First-principles data

Q: What does DFT-r2SCAN give for tetragonal Zr2N2O (space group I4/mmm) (remark: doubtful)?
A: The average electron effective mass is 0.37 mₑ.

Q: What does PBE+D3(BJ) give for orthorhombic TaMo3S8 (space group Imm2) (-0.5% [010] uniaxial strain)?
A: The calculated VBM–CBM gap is 0.00 eV.

Q: What does PET-MAD-S 1.6 (machine-learned potential) give for Sr2HfTiO6 (space group I4/m) (+2.4% biaxial strain in the (110) plane)?
A: The strain-induced change in total energy is 16.38 meV atom⁻¹ and the ⟨σ_∥⟩ (tension positive) is 8.201 GPa.

Q: What does DFT-PBEsol give for trigonal MoRu2Ir2Al4 (space group P3m1)?
A: The cell volume per atom is 16.6 Å^3/atom.

Task: estimate the rev-vdW-DF2 result for monoclinic ordered TiSi0.75Ge0.25 (space group P2/m).
Answer: cell volume per atom 15.1 Å^3/atom

Q: What does AM05 give for orthorhombic Nb2TiVO8 (space group Pmmm)?
A: The net spin moment is 0.15 Bohr magnetons per atom.

Q: What does DFT-PBEsol give for HfMoSi (space group Pnma) (+4.5% biaxial strain in the (001) plane)?
A: The cell volume per atom is 17.2 Å^3/atom.

Q: What does DFT-PBE give for trigonal TaMoN2 (space group P-3m1) ((10-10) biaxial strain, ε = +0.8%)?
A: The density of states within about 0.2 eV of the Fermi energy is 0.413 states/eV per atom, the average v_F is 5.934 10⁵ m/s, the strain-induced change in total energy is 2.895 meV atom⁻¹ and the ⟨σ_∥⟩ (tension positive) is 5.362 GPa.

Task: estimate the HSEsol result for wurtzite Si0.5Ge0.5.
Answer: calculated VBM–CBM gap 0.98 eV
Measurements on Si0.5Ge0.5 (alloy, amorphous) find an optical gap of 1.45 eV (film, hydrogenated a-Si,Ge:H, about 50 at.% Ge, glow discharge, Tauc plot).

Q: What does revPBE+D3(BJ) give for rhombohedral CsNaO8I2 (space group R-3m)?
A: The average electron effective mass is 0.70 mₑ.

Task: estimate the MACE-MPA-0 (machine-learned potential) result for tetragonal CoCu2Al (space group P4/mmm).
Answer: enthalpy of formation -0.01 eV/atom

Q: What does HSE06@PBE give for monoclinic Li2IrO3 (space group C2/m) (+1% [001] uniaxial strain)?
A: The largest local magnetic moment (spin contribution) is 0.554 μB.
Measurements on Li2IrO3 (Fddd) find an ordered moment of 0.47 μB (for Ir, for a moment that rotates on an ellipse, at 5.6 K, by neutron diffraction, on a powder).

Task: estimate the DFT-HSE06 result for Al4PAs3 (space group Amm2) (-0.8% biaxial strain in the (001) plane).
Answer: calculated VBM–CBM gap 1.99 eV

Q: What does DFT-PBEsol give for cubic FePtNiGa (space group F-43m)?
A: The density of states within about 0.2 eV of the Fermi energy is 0.986 states/eV per atom, the average v_F is 2.869 10⁵ m/s, the spin polarization around the Fermi energy is -53.71 % and the largest local magnetic moment (spin contribution) is 2.895 μB.

Task: estimate the DFT-PBE result for orthorhombic Sn2GePb (space group Pmm2) (remark: without LO-TO splitting).
Answer: highest phonon wavenumber at q = 0 (without LO–TO splitting) 190 cm⁻¹

Task: estimate the GW (G₀W₀@PBE) result for monoclinic OsRuAs4 (space group P2/m) (+1.5% [001] uniaxial strain).
Answer: calculated VBM–CBM gap 0.85 eV